Computed values

NbLaBa2O6 (space group I4/m, #87), +1.6% uniaxial strain parallel to [100] / DFT (PBEsol) / calculated energy band gap: 3.1 eV
TeBiI (space group P3m1, #156) / HSE06+D3(BJ) / calculated energy band gap: 1.7 eV; vs experiment: band gap = 0.36 eV (trigonal polar layered, optical spectroscopy)